Simulation summary

Task: estimate the MS-B86bl result for ZrTiAu in I4mm, No. 107.
Answer: density of states within about 0.2 eV of the Fermi level 0.474 states/eV per atom and mean Fermi velocity 3.660 10⁵ m/s

Q: What does r2SCAN give for LuInOS in Cmme, No. 67?
A: The density of states within about 0.2 eV of the Fermi level is 0.233 states/eV per atom.

Task: estimate the r2SCAN result for Ba2FeAuN in P4/mmm, No. 123.
Answer: density of states within about 0.2 eV of the Fermi level 0.562 states/eV per atom, spin polarisation near the Fermi level -26.67 % and largest spin moment on one atom 2.603 μB

Task: estimate the HISS result for V2Al in Cmcm (+2% biaxial strain in the (010) plane).
Answer: density of states within about 0.2 eV of the Fermi level 0.525 states/eV per atom, energy relative to the unstrained cell 7.451 meV/atom and mean in-plane stress, positive in tension 4.176 GPa

Task: estimate the PBEsol result for Cu3Ni3Sn2 in Fmmm (-1.5% biaxial strain in the (100) plane).
Answer: density of states within about 0.2 eV of the Fermi level 0.541 states/eV per atom, energy relative to the unstrained cell 3.304 meV/atom and mean in-plane stress, positive in tension -2.732 GPa

Q: What does PBEsol give for Ta2PtGa3 in R-3m, No. 166?
A: The density of states within about 0.2 eV of the Fermi level is 0.390 states/eV per atom, the shear modulus (Hill average) is 94.93 GPa, the Young's modulus (Hill average) is 245.6 GPa, the elastic constant C11 is 303.4 GPa, the elastic constant C12 is 128.8 GPa and the elastic constant C13 is 138.0 GPa.

Task: estimate the PBEsol result for Ag2In in C2/c.
Answer: density of states within about 0.2 eV of the Fermi level 0.296 states/eV per atom, Drude plasma energy (mean over directions) 7.686 eV and resistivity times mean free path, ρλ (mean over directions) 10.28 10⁻¹⁶ Ω m²

Q: What does HSE06 give for CeFeGe3 in I4mm (+2% uniaxial strain along [001])?
A: The density of states within about 0.2 eV of the Fermi level is 0.398 states/eV per atom, the energy relative to the unstrained cell is 3.499 meV/atom and the uniaxial stress, positive in tension is 3.145 GPa.

Task: estimate the r2SCAN result for Pd in Fm-3m (+0.8% biaxial strain in the (110) plane).
Answer: density of states within about 0.2 eV of the Fermi level 2.170 states/eV per atom, mean Fermi velocity 2.888 10⁵ m/s, Drude plasma energy (mean over directions) 7.268 eV, resistivity times mean free path, ρλ (mean over directions) 4.482 10⁻¹⁶ Ω m², energy relative to the unstrained cell 1.274 meV/atom and mean in-plane stress, positive in tension 1.767 GPa
In experiments on unstrained Pd (Fm-3m), the plasma energy is 5.46 eV (Drude fit by eye to infrared optical constants).

Task: estimate the optB88-vdW result for ordered W0.25Mo0.75N in P3m1, No. 156.
Answer: density of states within about 0.2 eV of the Fermi level 0.667 states/eV per atom

Q: What does LDA give for TiAgSn in F-43m, No. 216 (constrained to the ScAgSn lattice)?
A: The density of states within about 0.2 eV of the Fermi level is 1.516 states/eV per atom, the mean Fermi velocity is 1.643 10⁵ m/s, the spin polarisation near the Fermi level is 53.44 % and the largest spin moment on one atom is 0.451 μB.

Task: estimate the revTPSS result for hexagonal zirconium(II) oxide in P-62m, No. 189.
Answer: density of states within about 0.2 eV of the Fermi level 0.044 states/eV per atom